When CrB2 (P6/mmm) is measured, a = 2.969, c = 3.066 Å (θ, AlB2 type). With r²SCANh, we obtain for AlB2-type CrB2 [P6/mmm] a lattice parameter a of 2.973 Å and a c of 3.107 Å.
Calculations on CrP4 [C2/c] with vdW-DF3-opt2 yield a spin moment per Cr atom of 0.00 μ_B.
Experiment gives In4Se3 (Pnnm) a = 15.297, b = 12.308, c = 4.081 Å (orthorhombic layered, X-ray diffraction, on the paper's own axes). With optB88-vdW, we obtain for In4Se3 [Pnnm] a lattice parameter a of 12.505 Å, a unit cell dimension b of 15.501 Å and a c of 4.166 Å.
Measurements on Tm2ZnS4 (Pnma) find a volume of 23.21 Å³/atom (diffraction). Calculations on Tm2ZnS4 [Pnma] with r²SCANh yield a V/N of 23.0 A^3/atom.
Experimentally, Ba2GdInSe5 (Cmc21) has a volume of 29.57 Å³/atom (153 K, diffraction). Calculations on Ba2GdInSe5 [Cmc21] with vdW-DF2 yield a V/N of 33.3 A^3/atom.
Calculations on cubic NbC with vdW-DF2 yield a net magnetic moment μ of 0.00 μ_B/atom.
As measured, CuAl2 (I4/mcm) has a formation enthalpy of -40.2 kJ/mol (θ). With B3LYP, we obtain for theta-CuAl2 [I4/mcm] a formation enthalpy of -0.17 eV atom⁻¹.
In experiments on SiS2 (Ibam), the formation enthalpy is -250.6 kJ/mol, or -0.8658 eV/atom (298 K). Calculations on orthorhombic SiS2 [Ibam] with rev-vdW-DF2 yield a formation enthalpy of -0.66 eV atom⁻¹.
With vdW-DF2, we obtain for Bi2Ge3O9 [P63/m] a bulk elastic modulus of 45 GPa.
In experiments on Ca (Fm-3m), a = 5.58 Å. Calculations on fcc Ca [Fm-3m] with r²SCAN+rVV10 yield a lattice parameter a of 5.547 Å.
With BEEF-vdW, we obtain for zinc-blende BeSe [F-43m] a formation enthalpy of -0.78 eV atom⁻¹.
With revPBE+D3, we obtain for BaCuB2O5 [C2] (remark: of the electrons alone, at long wavelengths) a refractive index (RI) of 2.00 and a double refraction of 0.541.
As measured, Rh (Fm-3m) has a bulk modulus of 280 GPa (fcc, 298 K, annealed). With PBEsol, Reuss's bound at 300 K, on the crystal relaxed again in that, we obtain for Rh [Fm-3m] a bulk elastic modulus of 283 GPa.
Experimentally, Li2SO4·H2O (P21) has a static permittivity of 5.6 (298 K, component eps11). With revPBE, we obtain for Li2SO4·H2O [P2_1] an ε(0) of 5.5.
Calculations on K3YF6 [P2_1/c] with PBE+D3 yield a calculated bandgap of 6.63 eV.
When Ca5(PO4)3F (P63/m) is measured, the shear modulus is 46.6 GPa (fluorapatite, isotropic polycrystalline average), the Young's modulus is 120 GPa (fluorapatite, mineral, ultrasonic), the Poisson's ratio is 0.27 (fluorapatite, isotropic polycrystal average), the C11 is 139 GPa (apatite), the C12 is 46 GPa (fluorapatite, 298 K) and the C13 is 63.1 GPa (by ultrasound, on a single crystal). With BLYP, we obtain for apatite Ca5(PO4)3F an isotropic modulus of rigidity of 35.2 GPa, an isotropic modulus of elasticity E of 91.4 GPa, an isotropic Poisson ratio ν of 0.296, an elastic constant C11 of 116 GPa, an elastic constant C12 of 30.4 GPa and an elastic constant C13 of 62.1 GPa.
Experiment gives NiO (Fm-3m) a volume of 9.11 Å³/atom (diffraction). Calculations on rock-salt NiO with HSE06+D3 (remark: D3 may have made this false) yield a V/N of 9.0 A^3/atom.
As measured, InVO4 (Cmcm) has a bulk modulus of 69 GPa (CrVO4-type). With BLYP, Reuss's bound, as under hydrostatic pressure, we obtain for InVO4 [Cmcm] a bulk elastic modulus of 71 GPa.
As measured, SrTiO3 (Pm-3m) has an electronic permittivity of 5.1 (cubic perovskite, single crystal, ellipsometry). With DFT-LDA, we obtain for cubic SrTiO3 [Pm-3m] a clamped-ion dielectric permittivity ε(∞) of 6.30.
Experimentally, Cu3PS4 (Pmn21) has a volume of 17.52 Å³/atom (diffraction). Calculations on enargite-type Cu3PS4 with r²SCAN+D4 yield a V/N of 16.9 A^3/atom.
Calculations on scheelite-type BaWO4 [I4_1/a] with r2SCAN meta-GGA yield a V/N of 16.8 A^3/atom.
In experiments on CuInS2 (I-42d), the Debye temperature is 273 K (calorimetric, low-temperature heat capacity). Calculations on chalcopyrite CuInS2 with vdW-DF2 yield a longitudinal sound velocity of 4.36 km s⁻¹, a speed of sound (shear) of 2.28 km s⁻¹ and a θD of 260 K.
Calculations on Rb2Zn3(SeO3)4 [P2_1/c] (at the r²SCAN equilibrium geometry) with HSE06 with spin-orbit coupling yield a calculated bandgap of 5.64 eV.
With revTPSS, we obtain for hexagonal La2O2S [P-3m1] a calculated smallest valence-to-conduction band separation at the same k-point of 3.22 eV.
As measured, Ir (Fm-3m) has a volume of 14.15 Å³/atom (diffraction). Calculations on fcc Ir [Fm-3m] with revPBE+D3 yield a V/N of 14.0 A^3/atom.
Measurements on CoO (Fm-3m) find a = 4.28 Å (rock salt). With B3LYP, we obtain for cubic CoO [Fm-3m] a lattice parameter a of 4.295 Å.
When TaAl3 (I4/mmm) is measured, the volume is 15.75 Å³/atom (293 K, diffraction). Calculations on D022 TaAl3 [I4/mmm] with RPBE yield a V/N of 16.2 A^3/atom.
In experiments on TbMnO3 (Pnma), the ordered moment is 3.95 μB (for Mn, the largest moment in an elliptical cycloid, at 12 K, by neutron diffraction, on a powder). Calculations on TbMnO3 [Pnma] with SCAN (remark: 4f moments left out) yield a spin moment per Mn atom of 3.14 μ_B.
In experiments on GeS2 (Fdd2), a = 11.66, b = 22.34, c = 6.86 Å (diffraction, on the paper's own axes). With r²SCAN-L, we obtain for orthorhombic GeS2 [Fdd2] a lattice parameter a of 11.699 Å, a unit cell dimension b of 22.674 Å and a c of 7.193 Å.
In experiments on TlPbI3 (Cmcm), the volume is 40.81 Å³/atom (diffraction). Calculations on TlPbI3 [Cmcm] with DFT (PBEsol) yield a V/N of 39.6 A^3/atom.
Experimentally, LiI (Fm-3m) has a = 6 Å (rock salt, X-ray diffraction). Calculations on rock-salt LiI with AM05 yield a lattice parameter a of 5.977 Å.
Experimentally, VB2 (P6/mmm) has a volume of 7.82 Å³/atom (diffraction). With MACE-MPA-0 (a learned potential that was trained on PBE), at its own relaxed structure and not DFT's, we obtain for hexagonal VB2 a V/N of 7.8 A^3/atom.